Task: estimate the r²SCAN result for B11 AgTi (P4/nmm, No. 129).
Answer: plasma energy 4.4 eV, root mean square Fermi speed 0.63 ×10⁶ m/s, coupling weighted logarithmic mean phonon energy 17 meV, coupling weighted root mean square phonon energy 21 meV, lambda times mean square phonon energy 76 meV² and phonon energy below which half of lambda lies 18 meV

Task: estimate the r²SCAN result for Ni₃P (Cmcm, No. 63).
Answer: plasma energy 4.1 eV, root mean square Fermi speed 0.42 ×10⁶ m/s, states of both spins at Fermi level 0.39 per eV per atom, electron phonon coupling lambda 0.17, transport electron phonon coupling 0.18 and phonon energy below which half of the transport coupling lies 19 meV

Q: What does r²SCAN give for RuRh2Ga3 (P4/mmm)?
A: The plasma energy (a) is 4.9 eV and the plasma energy (c) is 4.6 eV.

Q: What does r²SCAN give for ZnPtRuHf (F4̄3m, No. 216)?
A: The plasma energy is 2.5 eV, the root mean square Fermi speed is 0.69 ×10⁶ m/s, the states of both spins at Fermi level is 0.08 per eV per atom, the electron phonon coupling lambda is 0.05, the transport electron phonon coupling is 0.05 and the phonon energy below which half of the transport coupling lies is 15 meV.

Task: estimate the PBEsol+SOC result for RhHf₆Sb₂ (P6̄2m, No. 189).
Answer: plasma energy (a) 1.8 eV and plasma energy (c) 5.2 eV

Q: What does r²SCAN give for Sc₃GeS₂ (Immm, No. 71)?
A: The plasma energy is 4.1 eV, the root mean square Fermi speed is 0.66 ×10⁶ m/s, the states of both spins at Fermi level is 0.29 per eV per atom, the electron phonon coupling lambda is 0.24, the transport electron phonon coupling is 0.30 and the phonon energy below which half of the transport coupling lies is 27 meV.

Task: estimate the r²SCAN result for TlTh₂ (I4/mcm, No. 140).
Answer: plasma energy (a) 3.0 eV and plasma energy (c) 4.0 eV

Task: estimate the r²SCAN result for PtPrSb (P6₃mc, No. 186).
Answer: plasma energy 2.4 eV, root mean square Fermi speed 0.45 ×10⁶ m/s, coupling weighted logarithmic mean phonon energy 8.2 meV, coupling weighted root mean square phonon energy 11 meV, lambda times mean square phonon energy 32 meV² and phonon energy below which half of lambda lies 7.4 meV

Task: estimate the r²SCAN result for InPd₂Dy₂ (P4/mbm, No. 127).
Answer: plasma energy (a) 3.4 eV and plasma energy (c) 4.4 eV

Task: estimate the r²SCAN result for Ga₂Zr (Cmmm, No. 65).
Answer: plasma energy 4.2 eV, root mean square Fermi speed 0.63 ×10⁶ m/s, coupling weighted logarithmic mean phonon energy 17 meV, coupling weighted root mean square phonon energy 19 meV, lambda times mean square phonon energy 110 meV² and phonon energy below which half of lambda lies 17 meV

Q: What does PBEsol+SOC give for L12 Cu₃Pt?
A: The plasma energy is 6.3 eV, the root mean square Fermi speed is 0.58 ×10⁶ m/s, the states of both spins at Fermi level is 0.55 per eV per atom, the electron phonon coupling lambda is 0.17, the transport electron phonon coupling is 0.17 and the phonon energy below which half of the transport coupling lies is 16 meV.

Task: estimate the r²SCAN result for InNi₂Sc₂ (P4/mbm, No. 127).
Answer: plasma energy 3.4 eV, root mean square Fermi speed 0.41 ×10⁶ m/s, coupling weighted logarithmic mean phonon energy 16 meV, coupling weighted root mean square phonon energy 19 meV, lambda times mean square phonon energy 98 meV² and phonon energy below which half of lambda lies 15 meV

Q: What does r²SCAN give for InZn₂Rh₄Hf (P4/mmm, No. 123)?
A: The plasma energy is 3.7 eV, the root mean square Fermi speed is 0.65 ×10⁶ m/s, the states of both spins at Fermi level is 0.18 per eV per atom, the electron phonon coupling lambda is 0.09, the transport electron phonon coupling is 0.09 and the phonon energy below which half of the transport coupling lies is 16 meV.

Q: What does r²SCAN give for BiPd (P6₃/mmc, No. 194)?
A: The plasma energy is 7.0 eV, the root mean square Fermi speed is 1.04 ×10⁶ m/s, the states of both spins at Fermi level is 0.40 per eV per atom, the electron phonon coupling lambda is 0.46, the transport electron phonon coupling is 0.47 and the phonon energy below which half of the transport coupling lies is 8.0 meV.

Q: What does GGA-PBEsol give for CoNi7 (Fm-3m)?
A: The plasma energy (carriers by spin, majority) is 5.2 eV, the states at Fermi level (carriers by spin, majority) is 0.16 per eV per atom, the electron phonon coupling lambda (carriers by spin, majority) is 0.056, the transport electron phonon coupling (carriers by spin, majority) is 0.057, the plasma energy (carriers by spin, minority) is 3.5 eV and the states at Fermi level (carriers by spin, minority) is 1.41 per eV per atom.

Q: What does r²SCAN give for V4Al3 (I4/mmm)?
A: The plasma energy is 4.0 eV, the root mean square Fermi speed is 0.41 ×10⁶ m/s, the states of both spins at Fermi level is 0.51 per eV per atom, the electron phonon coupling lambda is 0.30, the transport electron phonon coupling is 0.30 and the phonon energy below which half of the transport coupling lies is 29 meV.

Q: What does GGA-PBEsol give for trigonal V₆C₅?
A: The plasma energy is 2.2 eV, the root mean square Fermi speed is 0.18 ×10⁶ m/s, the states of both spins at Fermi level is 0.53 per eV per atom, the electron phonon coupling lambda is 0.34, the transport electron phonon coupling is 0.33 and the phonon energy below which half of the transport coupling lies is 38 meV.

Task: estimate the r²SCAN result for Ni2ZrSb (P63/mmc).
Answer: plasma energy (a) 3.6 eV and plasma energy (c) 1.8 eV

Task: estimate the r²SCAN result for Ti5Ge3N (P63/mcm).
Answer: plasma energy 2.5 eV, root mean square Fermi speed 0.26 ×10⁶ m/s, states of both spins at Fermi level 0.50 per eV per atom, electron phonon coupling lambda 0.37, transport electron phonon coupling 0.39 and phonon energy below which half of the transport coupling lies 22 meV

Q: What does r²SCAN give for TiAs (P6₃/mmc, No. 194)?
A: The plasma energy (a) is 2.8 eV and the plasma energy (c) is 2.1 eV.

Task: estimate the r²SCAN result for Nd2RhSi3 (P6/mmm).
Answer: plasma energy (a) 3.0 eV and plasma energy (c) 3.0 eV

Q: What does r²SCAN give for Zn₃Ru₂La₂ (C2/m, No. 12)?
A: The plasma energy is 2.8 eV, the root mean square Fermi speed is 0.33 ×10⁶ m/s, the coupling weighted logarithmic mean phonon energy is 8.9 meV, the coupling weighted root mean square phonon energy is 11 meV, the lambda times mean square phonon energy is 88 meV² and the phonon energy below which half of lambda lies is 9.1 meV.

Task: estimate the r²SCAN result for Re₂Zr (P6₃/mmc, No. 194).
Answer: plasma energy 4.2 eV, root mean square Fermi speed 0.40 ×10⁶ m/s, states of both spins at Fermi level 0.73 per eV per atom, electron phonon coupling lambda 0.96, transport electron phonon coupling 0.99 and phonon energy below which half of the transport coupling lies 14 meV
Experiment gives Re2Zr (P63/mmc) an electron–phonon coupling constant of 0.7 (hexagonal MgZn2-type C14 Laves phase, ceramic, by McMillan's formula, specific heat with McMillan formula).

Task: estimate the PBEsol+SOC result for ZrSnTe (P4/nmm).
Answer: plasma energy 2.1 eV, root mean square Fermi speed 0.43 ×10⁶ m/s, coupling weighted logarithmic mean phonon energy 15 meV, coupling weighted root mean square phonon energy 17 meV, lambda times mean square phonon energy 41 meV² and phonon energy below which half of lambda lies 16 meV